Simulation summary

elemental lithium (space group Fm-3m, no. 225) by optB86b-vdW -> V/N 20.7 A^3/atom; vs observed: volume 21.35 Å³/atom (diffraction)